Computed values

Al3PAs2 in P3m1, -0.5% biaxial strain in the (0001) plane by DFT (PBEsol) → frequency of the lowest Γ-point optical mode (negative values denote imaginary frequencies) 64.68 cm^-1, one-third of the trace of the high-frequency dielectric tensor 9.081
W4S5Se3 in P3m1, -0.5% biaxial strain in the (0001) plane by GFN1-xTB (tight binding) (remark: doubtful) → directional harmonic mean hole mass ⟨1/m_h*⟩⁻¹ 1.287 m₀
GeSc2Se2Te2 in R3m, +3% biaxial strain in the (0001) plane by rVV10 → strain perpendicular to the (0001) plane -2.200 %
ZrOS in F-43m by SCAN → cell volume per atom 15.8 A^3/atom; vs experiment: ZrOS (P213): volume 15.40 Å³/atom (diffraction)
Ca3In2P4 in Pnnm by DFT (PBEsol) → E_form -0.84 eV/atom
Ti4C3N in R-3m, +1.5% biaxial strain in the (0001) plane, other dimensions held by DFT (PBEsol) → density of states within about 0.2 eV of the Fermi energy 0.201 states/eV per atom, energy relative to the unstrained structure 9.179 meV/atom, average in-plane normal stress (+ tensile, − compressive) 9.680 GPa
K5Cl4I in R-3m, at 2 GPa by HSE06 hybrid DFT → calculated E_g 4.94 eV
Ga2AlAs2Sb in Imm2, -0.75% uniaxial strain along [100] by DFT (PBEsol) → frequency of the lowest Γ-point optical mode (negative values denote imaginary frequencies) 58.23 cm^-1
Ga4Al2N3As3 in P3m1, -3% biaxial strain in the (0001) plane by MS2 → density of states within about 0.4 eV of the Fermi energy 0.094 states/eV per atom
AsSbSTe2 in R3m, at 4 GPa by PBE+D3(BJ) → lattice parameter along the a axis 3.943 Å, lattice parameter c 27.39 Å, mass per unit volume 6.538 g/cc, mean NN distance 2.785 Å, smallest first-neighbour distance of antimony 2.796 Å, largest Sb–ligand distance in the first coordination shell 2.925 Å
Ti3Cu2Al in Pmmn, +1.6% uniaxial strain along [010] by DFT-LDA → density of states within about 0.4 eV of the Fermi energy 0.629 states/eV per atom, energy relative to the unstrained structure 0.795 meV/atom, uniaxial stress σ (positive in tension) 1.340 GPa
Sr2MgSn2O7 in P-42_1m by SevenNet-0 (machine-learned potential) (remark: without LO-TO splitting) → maximum zone-center phonon frequency (no LO-TO splitting) 700 cm^-1